First-principles data

formula; space group; system; theory; remark; result; experimental value
W2SeTe3; P3m1; -; HSE06@PBE; -; calculated Eg (direct) 1.398 eV; -
PdPtW; Imm2, No. 44; biaxially strained by -2.4% in the (001) plane; r2SCAN meta-GGA; -; "near-Fermi-level density of states (DOS, window half-width ≈ 0.2 eV) 0.514 states/eV per atom; mean magnitude of the group velocity on the Fermi surface 5.421 10⁵ m/s"; -
MoN₂Zr; P-6, No. 174; -; DFT (PBEsol); doubtful; average distance from the Zr site to its first coordination shell 2.192 angstrom; -
CHf₃N₂; C2/m, No. 12; biaxially strained by -1% in the (001) plane; r2SCAN meta-GGA; -; atomic volume 12 A^3/atom; -
Ir₃Ta; Pm-3m, No. 221; fixed ZrIr₃ cell; PET-OMat-S (machine-learned potential); -; "polycrystalline shear modulus in the Voigt-Reuss-Hill approximation 177.4 GPa; VRH Young's modulus 434.9 GPa; single-crystal elastic constant C11 438.5 GPa; single-crystal elastic constant C12 176.9 GPa; single-crystal elastic constant C44 217.6 GPa; polycrystalline Poisson's ratio ν (Hill average) 0.226"; -
PdNiSi; F-43m; -; DFT-LDA; -; formation energy per atom -0.2 eV/atom; -
CdFeOS; R3m; -; optB88-vdW; doubtful: the average over energy may be far from the value at the Fermi level itself, and can even change the other way; near-Fermi-level density of states (DOS, window half-width ≈ 0.2 eV) 0.697 states/eV per atom; -
Mo₂N₂TaW; P2₁/m, No. 11; -; SevenNet-0 (machine-learned potential); -; atomic volume 12 A^3/atom; -
Sb₂Se₃; -; 2D form; DFT (PBE); -; formation energy per atom -0.3 eV/atom; -
CdZn4O5; R3m; -; DFT (PBE); -; atomic volume 13 A^3/atom; -
CsLiMoO₄; F-43m, No. 216; -; PET-MAD-S 1.6 (machine-learned potential); -; atomic volume 21 A^3/atom; -
FePtP; P-62m; -; DFT (PBE); -; "near-Fermi-level density of states (DOS, window half-width ≈ 0.2 eV) 0.830 states/eV per atom; spin polarization around the Fermi energy -40.56 %; highest spin magnetic moment among all atomic sites 2.462 μ_B"; -
Ruddlesden-Popper O₄Sr₂Ti; -; -; WC; -; atomic volume 13 A^3/atom; volume = 13.58 Å³/atom (diffraction)
ordered Mg₀.₂₅Cd₀.₂₅Zn₀.₅Te; Pm, No. 6; -; DFT (PBE); -; "a-axis length 6.362 angstrom; b-axis lattice constant 4.493 angstrom; length of lattice vector c 9.044 angstrom; density ρ 4.997 g cm⁻³; ⟨dNN⟩ 2.714 angstrom; β (conventional cell) 90.03 °"; -
O₆PbSrTi₂; P4mm, No. 99; -; DFT (PBE); -; calculated Eg (direct) 2.110 eV; -
CGe₅Si₆; P3m1, No. 156; biaxially strained by +1.5% in the (0001) plane; DFT (PBEsol); -; "a-axis length 3.863 angstrom; length of lattice vector c 18.60 angstrom; density ρ 3.756 g cm⁻³; ⟨dNN⟩ 2.293 angstrom; shortest Si nearest-neighbour distance 1.897 angstrom; longest Si bond length in the first coordination shell 2.403 angstrom"; -
AlLiLu₄S₈; F-43m, No. 216; -; LAK; -; harmonic average of the effective mass of holes over crystal directions 0.653 m0; -
CuO₄Tl₂V; P2₁, No. 4; -; r2SCAN meta-GGA; -; net magnetization 0.0 μB per atom; -
Hf2WMo3N6; P3m1; +1.6% uniaxial strain along [0001]; PET-OMAD-S (machine-learned potential); -; "strain energy Es 4.356 meV/atom; longitudinal stress in uniaxial tension (+) or compression (−) 8.261 GPa"; -
NiRu; P4/mmm, No. 123; [100] axis strained uniaxially by +1.5%; DFT-LDA; -; "near-Fermi-level density of states (DOS, window half-width ≈ 0.2 eV) 1.330 states/eV per atom; mean magnitude of the group velocity on the Fermi surface 3.870 10⁵ m/s; strain energy Es 2.163 meV/atom; longitudinal stress in uniaxial tension (+) or compression (−) 3.692 GPa"; -
ordered RbTa₀.₅Nb₀.₅O₃; Fm-3m, No. 225; -; DFT (PBE); -; formation energy per atom -2.5 eV/atom; -
Ge₂Sc₂Te₅; P-3m1, No. 164; uniaxially strained by +3% along [1-100], zero transverse strain; DFT-LDA; doubtful: it includes the strain energy of another functional's geometry; strain energy Es 18.55 meV/atom; -
Al₆AsP₅; Cm, No. 8; -; MACE-MPA-0 (machine-learned potential); -; atomic volume 21 A^3/atom; -
ClNZn₂; P3m1, No. 156; biaxially strained by +2% in the (0001) plane; PBE+D3(BJ); -; "a-axis length 3.513 angstrom; length of lattice vector c 6.401 angstrom; density ρ 4.375 g cm⁻³; ⟨dNN⟩ 2.068 angstrom; shortest Cl nearest-neighbour distance 2.459 angstrom; longest Cl bond length in the first coordination shell 2.459 angstrom"; -
C₂GeTi₃; P6₃/mmc, No. 194; biaxially strained by -1.5% in the (0001) plane; MACE-MPA-0 (machine-learned potential); -; atomic volume 12 A^3/atom; -
CaO₆Zn₅; Cm, No. 8; -; DFT (PBE); -; "density ρ 4.852 g cm⁻³; ⟨dNN⟩ 2.015 angstrom; a-axis length 12.24 angstrom; b-axis lattice constant 3.376 angstrom; length of lattice vector c 7.919 angstrom; β (conventional cell) 104.5 °"; -
Mg3ZnO4; R-3m; +1% uniaxial strain along [0001]; DFT (PBE); doubtful; longitudinal stress in uniaxial tension (+) or compression (−) 3.253 GPa; -
O₆Pb₂SnZr; Amm2, No. 38; biaxially strained by -2% in the (100) plane; DFT-LDA; -; calculated Eg (direct) 2.551 eV; -
TiNbCu3; I4mm; +0.5% biaxial strain in the (001) plane; DFT (PBEsol); -; "a-axis length 3.090 angstrom; length of lattice vector c 14.34 angstrom; density ρ 8.037 g cm⁻³; ⟨dNN⟩ 2.558 angstrom; shortest Cu nearest-neighbour distance 2.501 angstrom; longest Cu bond length in the first coordination shell 3.205 angstrom"; -
ordered Sc₀.₅In₀.₅N; Pmn2₁, No. 31; [001] axis strained uniaxially by +2.4%; WC; -; harmonic average of the effective mass of holes over crystal directions 1.027 m0; -
HfS₈TaW₂; P-6m2, No. 187; -; PBE+D3(BJ); -; atomic volume 19 A^3/atom; -
HfN₅Nb₂Ta₂; R-3m, No. 166; -; DFT (PBEsol); -; formation energy per atom -1.3 eV/atom; -